Simulation summary

| compound | symmetry | system | functional | result | measured |
|---|---|---|---|---|---|
| CoSr3O4F | I4/mcm | - | PBE+U | cell parameter a 6.833 Å; c 11.50 Å | - |
| PtHfS4 | P2/m | -2.4% biaxial strain parallel to (100) | PBE+D3(BJ) | cell parameter a 5.748 Å; b 3.503 Å; c 5.720 Å; crystal density 7.241 g/cm^3; mean nearest-neighbour distance 2.432 Å; shortest center-to-vertex distance in the S coordination polyhedron 2.404 Å | - |
| Pb3Zn | P6_3/mmc | - | r²SCAN | cell parameter a 6.746 Å; c 5.636 Å; crystal density 10.27 g/cm^3; mean nearest-neighbour distance 3.324 Å | - |
| HfSi2O6 | C222 | - | PBE | cell parameter a 5.213 Å; b 9.901 Å; c 6.020 Å; crystal density 3.534 g/cm^3; mean nearest-neighbour distance 1.664 Å; shortest center-to-vertex distance in the Hf coordination polyhedron 1.947 Å | - |
| NiMgF4 | Cmmm | - | PBE | cell parameter a 6.619 Å; b 6.675 Å; c 3.101 Å; crystal density 3.854 g/cm^3; mean nearest-neighbour distance 2.019 Å | - |
| K2NiF4-type ZrBa2S4 | - | -1% biaxial strain parallel to (001) | PBEsol | cell parameter a 4.885 Å; c 15.74 Å; crystal density 4.369 g/cm^3; mean nearest-neighbour distance 2.657 Å; shortest center-to-vertex distance in the Zr coordination polyhedron 2.442 Å; first-shell Zr bond distance (max.) 2.572 Å | unstrained ZrBa2S4 (I4/mmm): a = 4.854, c = 15.911 Å (single crystal, 100 K, single-crystal X-ray diffraction) |
| PdMn | C2/m | under 12 GPa pressure | PBEsol | cell parameter a 4.485 Å; b 2.803 Å; c 4.378 Å; crystal density 10.23 g/cm^3; mean nearest-neighbour distance 2.599 Å; shortest center-to-vertex distance in the Pd coordination polyhedron 2.599 Å | - |
| Mo3NbTa | Cm | under uniaxial strain of +1% in the [010] direction | PBEsol | cell parameter a 10.04 Å; b 3.208 Å; c 7.079 Å; crystal density 11.51 g/cm^3; mean nearest-neighbour distance 2.739 Å; shortest center-to-vertex distance in the Ta coordination polyhedron 2.755 Å | - |
| PbAu2S3 | Cc | under uniaxial strain of -0.5% in the [010] direction | PBE | cell parameter a 7.808 Å; b 15.99 Å; c 6.737 Å; crystal density 5.507 g/cm^3; mean nearest-neighbour distance 2.380 Å; shortest center-to-vertex distance in the Au coordination polyhedron 2.295 Å | - |
| cubic BZO | Pm-3m | under uniaxial strain of +0.8% in the [111] direction | LDA | cell parameter a 4.166 Å; crystal density 6.353 g/cm^3; mean nearest-neighbour distance 2.253 Å; shortest center-to-vertex distance in the Zr coordination polyhedron 2.083 Å; first-shell Zr bond distance (max.) 2.083 Å; mean transverse strain ε_trans -0.224 % | unstrained BaZrO3 (cubic perovskite, Pm-3m): a = 4.191 Å (298 K, X-ray diffraction); unstrained BaZrO3 (perovskite type, Pm-3m): density = 6.232 g/cm³ (X-ray cell volume) |
| Ti3SrBa2O9 | Cmmm | - | PBEsol | cell parameter a 5.585 Å; b 16.74 Å; c 3.946 Å; crystal density 5.850 g/cm^3; mean nearest-neighbour distance 2.131 Å; shortest center-to-vertex distance in the Ba coordination polyhedron 2.790 Å | - |
| MnCrTe2 | Pnnm | -0.75% biaxial strain parallel to (001) | LDA | cell parameter a 5.857 Å; b 6.621 Å; c 3.870 Å; crystal density 8.015 g/cm^3; mean nearest-neighbour distance 2.655 Å; shortest center-to-vertex distance in the Te coordination polyhedron 2.654 Å | - |